First-principles data

When the (110) surface of V2N (space group I41/amd) (5.6 Å film) is calculated with PET-MAD-S 1.6 (machine-learned potential), the γ_surf is 3.11 J m⁻².
We ran EAM (force field) on NiCu2Al (space group #216) and found that its volume is 13.0 Å³ per atom.
When Ga substituting for Si in Si2CGe (space group P-4m2) (25% Ga) is calculated with revPBE, the mean density of states in a window of roughly ±0.4 eV centred on EF is 0.130 states/eV per atom.
We ran DFT-PBEsol on TiZr2NbO8 (space group Pmmm) and found that its total magnetic moment per atom is 0.03 μB per atom.
When a (110)-oriented rocksalt BaO surface (9.9 Å thick film) is calculated with DFT-PBEsol, the E_vac − E_CBM is 1.25 eV. Experiment gives BaO (Fm-3m) an electron affinity of 1 eV (single crystal, approximate value, optical).
When Na2AgAl3O6 (space group #12) is calculated with DFT-PBEsol, the computed band-gap energy is 2.09 eV.
We ran LAK on the neutral Te vacancy in KLiTe (space group #129) (24-atom supercell at -1% equibiaxial strain parallel to (001), pure elements as reservoirs) (remark: doubtful: it includes the strain energy of another functional's geometry) and found that its defect formation energy is 4.28 eV.
We ran PBE+D3(BJ) on Mg2PCl (space group P-6m2) and found that its hole effective mass (harmonic mean over directions) is 0.650 m0.
We ran DFT-HSE06 on substitutional Zn on the Al site in GaAlO3 (space group #148) (dopant: Zn, 25%) and found that its computed width of the largest electronic gap close to EF is 4.346 eV, its computed HOMO-LUMO gap is 0.000 eV, its net μ_spin per cell is 1 Bohr magnetons and its max. atomic spin moment ms is 0.133 Bohr magnetons. When GaAlO3 (alloy, R-3c) is measured, the band gap is 6.45 eV (film, XPS energy-loss onset).
When GeSb2Se2Te2 (space group R3m) is calculated with PET-OMat-S (machine-learned potential) (remark: doubtful: it includes the strain energy of another functional's geometry), the E_f is -0.15 eV/atom.
When InGa2As3 (space group #44) is calculated with HSE03, the computed smallest valence-to-conduction band gap at the same k-point is 0.728 eV.
When a sheet of VSnS4 (space group C2/m) (1 layer) is calculated with PW91, the total magnetic moment per atom is 0.11 μB per atom.
We ran PET-OMat-S (machine-learned potential) on a (100)-oriented HfNb3N4 surface (space group #44) (7.5 Å thick film) and found that its γ_surf is 2.19 J m⁻².
We ran DFT-PBEsol on TiRe2 (space group #194) and found that its computed band-gap energy is 0.00 eV.
We ran DFT (LDA) on a (0001)-oriented hcp Pb surface (space group #194) (5.8 Å thick film) and found that its mean density of states in a window of roughly ±0.2 eV centred on EF is 0.486 states/eV per atom.
When Nb2W2S5Se3 (space group #6) is calculated with PBE+D3(BJ) (remark: doubtful: the average over energy may be far from the value at the Fermi level itself, and can even change the other way), the mean density of states in a window of roughly ±0.4 eV centred on EF is 0.373 states/eV per atom.
When a sheet of α-HgI2 (space group #137) (1-layer) is calculated with PBE+D3(BJ), the electron band mass is 0.45 m0.
We ran GFN1-xTB (tight binding) on a neutral Nb-on-W antisite (site 2 of 2) in NbW2MoS8 (space group #156) (36-atom host supercell) and found that its mean density of states in a window of roughly ±0.4 eV centred on EF is 0.376 states/eV per atom.
We ran PET-OMat-S (machine-learned potential) on ZnSiSb2 (space group #160) and found that its E_f is 0.10 eV/atom.
We ran MACE-MPA-0 (machine-learned potential) on TiCo2Al (space group P4/mmm) and found that its volume is 12.5 Å³ per atom.
We ran DFT-PBE on a (111) slab of cuprite (Cu2O) (7.3 Å thick film) and found that its E_vac − E_CBM is 4.33 eV. As measured, Cu2O (cuprite, Pn-3m) has an electron affinity of 3.3 eV (approximate).
We ran DFT-PBE on a neutral O interstitial defect in Ga2BAl3N6 (space group #157) (36-atom cell, chemical potentials of the pure elements) (remark: doubtful: it includes the strain energy of another functional's geometry) and found that its defect formation energy is 1.85 eV.
When a neutral native C interstitial in Si5C3 (space group #215) (32-atom host supercell) is calculated with DFT-r2SCAN, the maximum host-atom displacement is 0.687 angstrom.
When a (11-20)-oriented ordered Cd0.5Zn0.5Te surface (space group #156) (6.6 Å thick film) is calculated with HSE06@PBE, the computed band-gap energy is 2.67 eV.